{"formula": "BeCuGe2As4", "sg": "#121", "xc": "PBEsol", "remark": "without LO-TO splitting", "highest optical phonon frequency at Γ [cm^-1]": 503}
{"formula": "Mg-La-Y-Al compound MgLaYAl", "sg": "#216", "xc": "PET-MAD-S 1.6 (machine-learned potential)", "remark": "without LO-TO splitting", "highest optical phonon frequency at Γ [cm^-1]": 211}
{"formula": "Mg-Y-Ru compound Mg2YRu2", "sg": "#139", "xc": "PBEsol", "remark": "without LO-TO splitting", "highest optical phonon frequency at Γ [cm^-1]": 334}
{"formula": "ZnRhF6 (zinc rhodium fluoride)", "sg": "#148", "case": "+1.6% equibiaxial strain in (0001)", "xc": "r2SCAN", "remark": "without LO-TO splitting", "highest optical phonon frequency at Γ [cm^-1]": 613}
{"formula": "RbLi2As (rubidium lithium arsenide)", "sg": "#225", "xc": "PET-MAD-S 1.6 (machine-learned potential)", "remark": "without LO-TO splitting", "highest optical phonon frequency at Γ [cm^-1]": 233}
{"formula": "CdMgSTe", "sg": "Pmm2", "case": "-0.75% biaxial strain in the (100) plane", "xc": "PBEsol", "remark": "without LO-TO splitting", "highest optical phonon frequency at Γ [cm^-1]": 328}
{"formula": "ilmenite-type LiNbO3", "sg": "#148", "xc": "PBEsol", "remark": "without LO-TO splitting", "highest optical phonon frequency at Γ [cm^-1]": 774, "experiment": "highest zone-centre phonon 738 cm⁻¹ (powder, Raman scattering)"}
{"formula": "ZnAs2 (zinc arsenide)", "sg": "#33", "xc": "PBEsol", "remark": "without LO-TO splitting", "highest optical phonon frequency at Γ [cm^-1]": 271}
{"formula": "La2C2N4ClF", "sg": "#6", "xc": "r2SCAN", "remark": "without LO-TO splitting", "highest optical phonon frequency at Γ [cm^-1]": 2081}
{"formula": "CuZnAs", "sg": "P63mc", "case": "+0.8% biaxial strain in the (11-20) plane", "xc": "PBEsol", "remark": "without LO-TO splitting", "highest optical phonon frequency at Γ [cm^-1]": 232}
{"formula": "K2PtS2", "sg": "Cmc21", "xc": "PBEsol", "remark": "without LO-TO splitting", "highest optical phonon frequency at Γ [cm^-1]": 352}
{"formula": "Hf3NbC4", "sg": "Pmmm", "xc": "PET-OMAD-S (machine-learned potential)", "remark": "without LO-TO splitting", "highest optical phonon frequency at Γ [cm^-1]": 668}